Computed values

Within r2SCAN+rVV10, Ge7 Sn3 [R3m, rhombohedral] ((0001) in-plane biaxial strain of +2.25%, no out-of-plane cell relaxation) is found to have a calculated bandgap of 0.0 eV. H6 Li1 Na1 Si1 [F-43m, cubic] (uniaxial ε_[111] = +1%, ε⊥ = 0) was studied in PET-OMAD-S (machine-learned potential) (remark: without LO-TO splitting), where its highest-frequency Γ mode without LO–TO splitting equals 1855 1/cm. O6 Sn1 Sr2 Zr1 [I4/m, tetragonal] (in the Ba2ZrSnO6 lattice) was studied in PBE0@PBE, where its calculated bandgap equals 6.2 eV. Within PBEsol, Au2 Ga1 In1 O4 [C2/m, monoclinic] is found to have a formation energy from the elements of -1.1 eV per atom. Within PBE+D3(BJ), HfVS4 [P-6m2] (-0.8% biaxial strain in the (0001) plane) is found to have a magnetic moment per atom of 0.1 μ_B/atom. Within PET-OMat-S (machine-learned potential), Cd3 Mo1 [Pm-3m, cubic] is found to have a longitudinal sound velocity vl (polycrystalline) of 4.468 km/s, a vt (polycrystal) of 2.417 km/s and an elastic Debye temperature θD of 300.6 K. beta-Si3N4 (uniaxial ε_[11-20] = +4.5%, ε⊥ = 0) was studied in PBE, where its longitudinal stress in uniaxial tension (+) or compression (−) equals 17.29 GPa. O6 Pb1 Sr1 Ti2 [Amm2, orthorhombic] ((001) plane strained biaxially by -3%) was studied in PBE (remark: doubtful), where its electron band mass equals 0.92 m_0. N2 O1 Si2 [Cmc21, orthorhombic] ((001) plane strained biaxially by -1%) was studied in r2SCAN, where its calculated bandgap equals 5.9 eV. O4 Si1 Sn1 [P-421m, tetragonal] was studied in PBE+D3, where its mh* (harmonic average over directions) equals 1.628 m_0. HfW3C2 [P63/mmc] (+2% biaxial strain in the (0001) plane) was studied in vdW-DF-cx, where its volume equals 14 Å³/atom. Within LDA, Ge1 Li2 S4 Sr1 [I-42m, tetragonal] ((001) plane strained biaxially by -0.8%) is found to have a unit-cell parameter a of 6.401 Å, a c lattice constant of 7.633 Å, a crystallographic density Dx of 3.210 g/cm3, an average nearest-neighbor distance of 2.352 Å, a minimum distance from Sr to its nearest neighbors of 3.002 Å and a longest Sr–neighbour distance in the first coordination sphere of 3.125 Å. Experimentally, unstrained Ge1 Li2 S4 Sr1 (tetragonal, I-42m) has a = 6.542, c = 7.751 Å and a density of 3.027 g/cm³ (calculated from X-ray cell). Co2 Mg1 S2 Sn2 [C2/m, monoclinic] ((001) plane strained biaxially by -4.5%) was studied in PBE, where its longest Sn–neighbour distance in the first coordination sphere equals 3.164 Å and its out-of-plane strain ε⊥ for the (001) orientation equals 4.754 %. C2 Ge2 Si3 Zr1 [Cmm2, orthorhombic] was studied in PBE, where its formation energy from the elements equals 0.2 eV per atom. A sheet of ZrS2 (+3% biaxial strain in its plane) was studied in PET-OMat-S+D3(BJ) (machine-learned potential) (remark: without LO-TO splitting), where its highest-frequency Γ mode without LO–TO splitting equals 343 1/cm. Within TPSS, Co1 Fe1 Mn2 [P4/mmm, tetragonal] is found to have a formation energy from the elements of 0.0 eV per atom. C2 Nb1 Ta1 [R-3m, rhombohedral] (+1% axial strain in the [11-20] direction) was studied in PBEsol, where its unit-cell parameter a equals 3.147 Å, its c lattice constant equals 15.36 Å, its crystallographic density Dx equals 11.20 g/cm3, its average nearest-neighbor distance equals 2.216 Å, its minimum distance from Nb to its nearest neighbors equals 2.230 Å and its longest Nb–neighbour distance in the first coordination sphere equals 2.240 Å. Ge4 Ni1 Ru1 [R-3m, rhombohedral] ((10-10) in-plane biaxial strain of +2%, no out-of-plane cell relaxation) was studied in r2SCAN, where its average nearest-neighbor distance equals 2.505 Å, its minimum distance from Ni to its nearest neighbors equals 2.496 Å and its longest Ni–neighbour distance in the first coordination sphere equals 2.524 Å. Within r2SCAN+rVV10, Mo2 Nb2 Se5 Te3 [Pm, monoclinic] (+1.6% axial strain in the [001] direction) is found to have a calculated bandgap of 0.0 eV. Co1 Cu1 Sn2 [P-3m1, trigonal] was studied in PET-MAD-S 1.6 (machine-learned potential), where its volume equals 18 Å³/atom. Within PET-OMat-S+D3(BJ) (machine-learned potential), C2 Si1 Zr1 [P63mc, hexagonal] ((0001) plane strained biaxially by +3%) is found to have a volume of 14 Å³/atom. Within MACE-MPA-0 (machine-learned potential), Pt4AgCuIn2 [P4/mmm] is found to have a formation energy from the elements of -0.3 eV per atom. Al1 As2 B1 [R3m, rhombohedral] (-1.5% axial strain in the [0001] direction) was studied in PBE0@PBE, where its calculated bandgap equals 1.8 eV. An atomically thin sheet of Pt1 S4 Sn1 was studied in PBEsol, where its unit-cell parameter a equals 3.592 Å, its lattice parameter b equals 6.206 Å, its average nearest-neighbor distance equals 2.411 Å and its thickness between the outermost atoms equals 2.797 Å. Co3Au3Sb2 [P4mm] was studied in PET-OMat-S (machine-learned potential) (remark: without LO-TO splitting), where its highest-frequency Γ mode without LO–TO splitting equals 202 1/cm. Within r2SCAN, MnFe2Pd4Ni5 [Pmm2] is found to have an electronic density of states near the Fermi level (within about 0.4 eV) of 0.572 states/eV per atom, a spin polarization near the Fermi level of -50.13 % and a largest local spin magnetic moment μ_spin of 3.752 μB. In2PAs [P-4m2] was studied in PBE, where its volume equals 28 Å³/atom. C8 Si7 Sn1 [R3m, rhombohedral] ((0001) plane strained biaxially by -1%) was studied in GFN1-xTB (tight binding), where its electron band mass equals 0.76 m_0. Within r2SCAN, Cl5 F3 Mg4 [P-43m, cubic] is found to have a crystallographic density Dx of 2.714 g/cm3, an average nearest-neighbor distance of 2.524 Å, a unit-cell parameter a of 5.875 Å and a ⟨dNN⟩ (Mg site, 8-fold coordination) of 2.545 Å. Within PBE, Sr2GaMnO5F [Pmmm] (+1.5% shear strain between [100] and [001]) (remark: not the ground state) is found to have a largest local spin magnetic moment μ_spin of 2.575 μB. Within PBE, 15R-ZnS [R3m] is found to have a volume of 20 Å³/atom. As measured, it has a volume of 19.85 Å³/atom (15-layer polytype, diffraction). Within PBEsol, Ga2 Ge1 In2 Te5 [R3m, rhombohedral] ((0001) plane strained biaxially by -1%) is found to have a unit-cell parameter a of 4.198 Å, a c lattice constant of 51.89 Å, a crystallographic density Dx of 6.791 g/cm3, an average nearest-neighbor distance of 2.954 Å, a minimum distance from Te to its nearest neighbors of 2.876 Å and a longest Te–neighbour distance in the first coordination sphere of 3.080 Å.